Crystal; Space group; Case; measured; Theory; Remark; Result
Y4AuCu2Zn(10-10) surface; No. 166; 5.7 Å thick; -; PBEsol; -; surface energy 1.26 J/m²
In4GaN5(100) surface; No. 44; 6.9 Å thick; Ga0.2In0.8N (alloy, P63mc): band gap 0.98 eV (film, 10 K, photoluminescence); HSEsol; -; theoretical band gap 1.47 eV
hexagonal TaB2; -; Hf_Ta defect, 1/8 substitution; -; LAK; doubtful: it includes the strain energy of another functional's geometry; substitution energy -1.24 eV
SrTa2O6; No. 62; Re_Ta defect, 1/8 substitution; -; PBEsol; doubtful: differences from other cells or methods may come from unequal k-meshes, smearings or other settings; largest spin moment on one atom 0.919 μB